First-principles data

Compound & Space group & System & Method & Result & experiment \\
\hline
Tl2GeTa2O4(BO4)(AsO4) & P212121 & - & r²SCAN & mean atomic volume 14 Å3/atom & - \\
CsCuTe & P63/mmc & - & HSE06 & calculated smallest direct gap 1.56 eV; calculated band-gap energy (incl. SOC) 1.32 eV & - \\
tetragonal Re$_2$Al & I4/mmm, no. 139 & (110) surface & r²SCAN & electron work function 4.7 eV & - \\
orthorhombic Mg$_2$NbO$_2$F$_3$ & Imm2, no. 44 & - & r²SCAN & mean atomic volume 11 Å3/atom & - \\
orthorhombic gadolinium orthoferrite & Pnma, no. 62 & - & HSE06 & calculated energy gap 3.6 eV & band gap = 2.21 eV (powder, UV-vis absorption) \\
rhombohedral Ca$_2$Al$_3$Zr$_{16}$N$_{21}$ & R3m, no. 160 & - & r²SCAN & formation enthalpy -1.8 eV per atom & - \\
tetragonal SiB$_4$O$_8$ & I$\bar{4}$2m, no. 121 & - & r²SCAN & K$_0$ 53 GPa & - \\
rhombohedral Zn$_3$InPTe$_3$ & R3m, no. 160 & carriers: both & HSE06 & HSE06 conduction-band effective mass in the light-mass direction 0.11 m₀; HSE06 conduction-band effective mass in the heavy-mass direction 0.19 m₀; electron density-of-states effective mass (HSE06) 0.12 m₀; assured electron density-of-states effective mass (HSE06) 0.12 m₀; HSE06 Fermi surface complexity factor for electrons 0.9; assured electron complexity factor (HSE06) 0.9 & - \\